r2SCAN+rVV10 predicts that the (130) face of orthorhombic Ca$_3$Ni$_2$Ga$_9$ [Immm, orthorhombic] (ISPIN = 1) has a surface formation energy of 1.19 J m-2.
r2SCAN+rVV10 gives orthorhombic CsPrZnTe$_3$ [Cmcm, orthorhombic] a cell volume per atom of 37.5 Å^3/atom. As measured, it has a volume of 37.15 Å³/atom (153 K, diffraction).
DFT-r2SCAN predicts that Tc3Ni9Ga3Al [P4/mmm] has a total magnetic moment per atom of 0.00 μ_B/atom.
DFT-r2SCAN gives the (001) surface of Pd5InAs [P4/mmm] a r2SCAN E$_{ads}$(H$_2$S, molecular) of -0.51 eV.
r2SCAN, against HSE06's band edges gives molybdenum on the silver site (Mo$_{Ag}$) in triclinic Ag$_3$Cu$_3$P$_2$S$_8$ [P1, triclinic] a donor ionisation energy (E$_C$ − E$_D$) of 1.26 eV, an acceptor transition level relative to the valence band maximum of 1.65 eV and a trap depth of the deepest defect level, relative to the nearest band edge of 1.07 eV.
DFT-r2SCAN predicts that triclinic RhZr$_7$Ge$_8$O$_{32}$ [P1, triclinic] has a ΔH$_f$ of -2.56 eV per atom.
r2SCAN+rVV10 gives tetragonal Ti$_4$ON$_4$ [I4/m, tetragonal] a calculated density of 4.87 g/cc, an E$_{compound}$ − E$_{competing}$ phases of 29 meV atom⁻¹, a cohesive energy per atom of 6.78 eV per atom and a DOS(E$_F$) of 0.24 per eV per atom.
DFT-r2SCAN predicts that the (105) face of tetragonal NbCoRu [I4mm, tetragonal] has a surface formation energy of 2.64 J m-2.
DFT-HSE06 gives tetragonal Al$_2$MoO$_6$ [P4$_2$/mnm, tetragonal] a calculated electronic band gap of 2.34 eV.
DFT-r2SCAN predicts that tetragonal HfTiAs [I4/mmm, tetragonal] has a ΔH$_f$ of -0.99 eV per atom.
band alignment in G0W0 (on r2SCAN's bands) gives the (11$\bar{2}$0) face of rhombohedral LiNbO$_3$ [R3c, rhombohedral] (atoms: as cut) an ionization energy (G0W0) of 10.33 eV and a G0W0 electron affinity of 4.94 eV. As measured, LiNbO3 (R3c) has an electron affinity of 1.5 eV.
DFT-r2SCAN gives cubic Ni$_3$Zn [Pm$\bar{3}$m, cubic] a calculated density of 9.10 g/cc, an E$_{compound}$ − E$_{competing}$ phases of 23 meV atom⁻¹, a cohesive energy per atom of 3.94 eV per atom and a DOS(E$_F$) of 0.62 per eV per atom.
DFT-r2SCAN predicts that a neutral oxygen vacancy (V$_{O}$) in rhombohedral LaGaO$_3$ [R$\bar{3}$c, rhombohedral] (O-rich regime) has a formation energy E$_f$ of 5.63 eV.
DFT-r2SCAN predicts that mazorite (Ba$_3$(PO$_4$)$_2$) has a cell volume per atom of 14.7 Å^3/atom. As measured, Ba3(PO4)2 (R-3m) has a volume of 14.64 Å³/atom (diffraction).
HSEsol gives ZnBeTe2 [P-4m2] (no spin) a calculated electronic band gap of 2.38 eV.
r2SCAN+rVV10 gives KNaTiO3 [C2/c] a calculated density of 3.12 g/cc, an E$_{compound}$ − E$_{competing}$ phases of -14 meV atom⁻¹ and a cohesive energy per atom of 5.30 eV per atom.
the study of doping limits (r2SCAN, against HSE06's band edges) predicts that tetragonal Be$_2$SnSiP$_4$ [I$\bar{4}$, tetragonal] has a p-type Fermi level limit above E$_v$ of -0.05 eV and an n-type Fermi-level limit below E$_C$ of 0.00 eV.
DFT-r2SCAN predicts that tetragonal Ce$_2$SnO$_2$ [I4/mmm, tetragonal] has a calculated density of 6.66 g/cc, an E$_{compound}$ − E$_{competing}$ phases of -56 meV atom⁻¹, a cohesive energy per atom of 6.12 eV per atom and a DOS(E$_F$) of 0.46 per eV per atom.
G₀W₀@r2SCAN predicts that mullite-type Bi$_2$Ga$_4$O$_9$ has a calculated E$_g$,dir − E$_g$ (G0W0, no excitonic effects) of 0.03 eV.
DFT-r2SCAN gives tetragonal Fe$_{11}$Ru$_5$ [P4/mmm, tetragonal] a ΔH$_f$ of 0.03 eV per atom.
DFT-HSE06 predicts that monoclinic Ga$_3$AlN$_4$ [Pm, monoclinic] has a calculated smallest direct band-gap energy E$_g$,dir of 3.76 eV. Experimentally, Ga3AlN4 (alloy, P63mc) has a band gap of 3.95 eV (film, 106 nm, 300 K, spectroscopic ellipsometry).
r2SCAN+rVV10 predicts that the (331) face of cubic Mg$_3$ZnTe$_4$ [P$\bar{4}$3m, cubic] has a surface formation energy of 0.55 J m-2.
DFT-r2SCAN predicts that the (110) face of triclinic Ag$_{16}$ScGa$_{15}$Se$_{24}$S$_8$ [P1, triclinic] has a surface formation energy of 0.40 J m-2.
r2SCAN+rVV10 predicts that the (001) face of tetragonal CsLiZnTe$_2$ [I$\bar{4}$m2, tetragonal] has a surface formation energy of 0.34 J m-2.
DFT-r2SCAN gives the (101) face of monoclinic Sr$_7$Au$_5$ [C2/m, monoclinic] a surface formation energy of 0.48 J m-2.
the study of doping limits (r2SCAN, against HSE06's band edges) predicts that orthorhombic Zr$_3$N$_4$ has a p-type Fermi level limit above E$_v$ of 0.76 eV and an n-type Fermi-level limit below E$_C$ of -0.24 eV.
DFT-r2SCAN predicts that monoclinic ScMoO$_2$ [P2/c, monoclinic] has a ΔH$_f$ of -2.38 eV per atom.
derived from HSE06, and from the study of self-trapping (r2SCAN+rVV10, with the carrier's self-interaction removed), with any spin-orbit correction predicts that La3N2Cl3 [Cmcm] has a calculated separation of the self-trapped hole level from the CBM (any SOC correction included in the gap) of 1.62 eV.
r2SCAN, with HSE06's ε∞ predicts that monoclinic Nd$_2$MnRhO$_6$ [P2$_1$/c, monoclinic] has a max. Gamma-point phonon frequency (incl. LO/TO splitting) of 706 cm^-1.
DFT-r2SCAN gives monoclinic Ti$_5$MoN$_6$ [C2/m, monoclinic] a ΔH$_f$ of -1.68 eV per atom.
DFT-r2SCAN gives the (110) face of tetragonal ZrRh$_2$Au [P4/mmm, tetragonal] a surface formation energy of 2.13 J m-2.
DFT-r2SCAN predicts that the (001) surface of ZrCrMn [Pm] has a surface formation energy of 1.90 J m-2.